DFT results

DFT-LDA predicts that Na₂CdPb (F4̄3m, no. 216) has a DOS near EF (about ±0.2 eV) of 0.158 states/eV per atom, an average Fermi velocity of 7.229 10⁵ m/s, a G_VRH of 15.09 GPa, an isotropic Young's modulus in the Voigt–Reuss–Hill (VRH) scheme of 39.39 GPa, an elastic constant C11 of 42.77 GPa and an elastic constant C12 of 29.15 GPa.

r2SCAN+D3(BJ) predicts that BiAs (P6₃/mmc, no. 194) (remark: doubtful: it includes the strain energy of another functional's geometry) has a total energy with respect to the R3m structure of 135.0 meV atom⁻¹.

DFT-LDA gives rutile SnO₂ (P4₂/mnm, no. 136) (-2% [001] uniaxial strain) (remark: without LO-TO splitting) a highest phonon wavenumber at q = 0 (without LO–TO splitting) of 748 1/cm. As measured, unstrained SnO2 (P42/mnm) has a highest zone-centre phonon of 781 cm⁻¹ (Raman).

PET-OMAD-S (machine-learned potential) gives Sn₂CGe (R3m, no. 160) (remark: without LO-TO splitting) a highest phonon wavenumber at q = 0 (without LO–TO splitting) of 519 1/cm.

MACE-MPA-0 (machine-learned potential) gives Na2SO (P31m) a lowest ω_opt(Γ) (< 0 if imaginary) of 47.39 1/cm.

WC predicts that In₂Al₂NAs₃ (Pm, no. 6) has a DOS near EF (about ±0.2 eV) of 0.084 states/eV per atom.

r2SCAN+rVV10 predicts that VReSe₄ (P6̄m2, no. 187) (6 GPa) has a net spin moment of 0.20 Bohr magnetons per atom.

GGA-PBE predicts that LaBiSc₂O₆ (P3̄m1, no. 164) has a hole eff. mass (directional harmonic avg.) of 1.661 m₀.

HSEsol predicts that VNbSe₄ (P2₁/c, no. 14) (in the ferromagnetic phase) has a highest spin magnetic moment among all atomic sites of 1.803 μ_B.

DFT-LDA predicts that SnMoTeO₈ (P3m1, no. 156) has a calculated Eg of 1.42 eV.

optB88-vdW gives ordered In₀.₅Ga₀.₅Se (P3m1, no. 156) ((0001) biaxial strain, ε = +1.5%) (remark: doubtful: the gap is so narrow that the bands may be inverted) a hole eff. mass (directional harmonic avg.) of 0.121 m₀.

MACE-MPA-0 (machine-learned potential) predicts that KNbO₃ (Pm3̄m, no. 221) ((001) biaxial strain, ε = +2%) has a strain energy of 11.82 meV atom⁻¹ and a mean in-plane stress σ∥ (positive = tensile) of 6.808 GPa.

GGA-PBEsol predicts that BaSrZr₂O₆ (Imm2, no. 44) (20 GPa) has a me* of 0.65 m₀.

GGA-PBEsol predicts that In₃P₂As (P3m1, no. 156) has a bulk modulus B0 of 63 GPa.

PBEsol+U predicts that NdO2 (Fm-3m) (at 4 GPa) has a DOS near EF (about ±0.2 eV) of 1.765 states/eV per atom, an average Fermi velocity of 1.623 10⁵ m/s, a spin polarization ratio near the Fermi energy of 9.42 % and a highest spin magnetic moment among all atomic sites of 2.758 μ_B.

rev-vdW-DF2 predicts that calomel (HgCl) ((100) biaxial strain, ε = -1%) has a calculated lowest direct band-gap energy E_dir of 2.907 eV.

GGA-PBE predicts that CsCrP₂Te₇ (C2, no. 5) has a net spin moment of 0.27 Bohr magnetons per atom.

GGA-PBEsol predicts that Ge₂SnSiO₈ (Immm, no. 71) ((010) biaxial strain, ε = -1.6%) has a mean atomic volume of 9.5 Å³/atom.

GGA-PBE gives MgHf₂O₅ (Cmcm, no. 63) (remark: doubtful) a me* of 0.48 m₀.

GGA-PBE predicts that Ti₆AlSiC₄ (P6̄m2, no. 187) has a formation energy from the elements of -0.85 eV atom⁻¹.

SevenNet-l3i5+D3(BJ) (machine-learned potential) gives NaLaZr₂O₆ (I4̄2m, no. 121) a formation energy from the elements of -3.18 eV atom⁻¹.

GGA-PBEsol gives YRu₃Si₂ (P6/mmm, no. 191) a lattice parameter a of 5.487 Å, a c of 3.625 Å, a density of 7.876 g/cm³ and a mean nearest-neighbor separation of 2.534 Å.

GGA-PBE gives FeCo₃B₂ (Fmm2, no. 42) a DOS near EF (about ±0.2 eV) of 0.990 states/eV per atom, a spin polarization ratio near the Fermi energy of -49.62 % and a highest spin magnetic moment among all atomic sites of 2.149 μ_B.

GFN1-xTB (tight binding) predicts that 4H-Ag (P6₃/mmc, no. 194) has a mean atomic volume of 18.9 Å³/atom. When Ag (P63/mmc) is measured, the volume is 18.04 Å³/atom (diffraction).